{"compound": "Hf2SnC MAX phase", "space_group": "P63/mmc", "method": "r2SCAN+D4", "bulk modulus [GPa]": 150, "experimental value": "bulk modulus = 169 GPa (211 MAX phase, hexagonal, powder, 300 K, high-pressure energy-dispersive XRD in DAC)"}
{"compound": "CsCdInTe3", "space_group": "C2/c", "system": "using the r2SCAN-rVV10 relaxed structure", "method": "HSE06 with spin-orbit coupling", "calculated lowest direct bandgap [eV]": 1.82, "experimental value": "band gap = 1.78 eV (direct)"}
{"compound": "copper iron sulfide (CuFeS2)", "space_group": "I-42d", "method": "HSE06", "Debye temperature θ_D [K]": 317, "experimental value": "Debye temperature = 294 K (chalcopyrite)"}
{"compound": "Heusler Mn2VGa", "space_group": "Fm-3m", "method": "r2SCAN", "cohesion energy [eV atom⁻¹]": 3.79}
{"compound": "calcium tungsten oxide (CaWO4)", "space_group": "I4_1/a", "method": "MS2", "bulk modulus [GPa]": 82, "experimental value": "bulk modulus = 76.5 GPa (scheelite, single crystal, 298 K, adiabatic)"}
{"compound": "defect stannite HgIn2Te4", "method": "BLYP", "elastic stiffness c33 [GPa]": 24.8, "elastic stiffness c44 [GPa]": 12.1, "elastic stiffness c66 [GPa]": 18.0, "experimental value": "C33 = 44.7 GPa (defect stannite, single crystal, 77 K or room temperature, ultrasonic pulse superposition), C44 = 21.4 GPa (defect stannite, single crystal, 77 K, ultrasonic), C66 = 24.1 GPa (defect stannite, single crystal, 77 K, ultrasonic)"}
{"compound": "corundum-type Mg4Nb2O9", "method": "HSE06", "formation enthalpy [eV atom⁻¹]": -2.84, "experimental value": "formation enthalpy = -4424 kJ/mol, or -3.057 eV/atom (powder, DSC heat of reaction of MgO with Nb2O5)"}
{"compound": "In2BP3O12", "space_group": "P6_3/m", "method": "HSE06", "calculated lowest direct bandgap [eV]": 6.07}
{"compound": "2MC-Sb5O7I", "system": "using the r2SCAN-rVV10 relaxed structure", "method": "PBE0", "calculated lowest direct bandgap [eV]": 4.27, "experimental value": "optical gap = 3.3 eV (2MC, single crystal, 298 K, optical absorption edge)"}
{"compound": "L10 PtHg", "method": "PBE", "average volume per atom [A^3/atom]": 18.1, "experimental value": "volume = 16.88 Å³/atom (diffraction)"}
{"compound": "C15 Laves phase CeIr2", "method": "revTPSS", "average volume per atom [A^3/atom]": 17.8}
{"compound": "C14 Laves phase TaFe2", "method": "PBE", "net magnetic moment μ [μB/atom]": 0.26}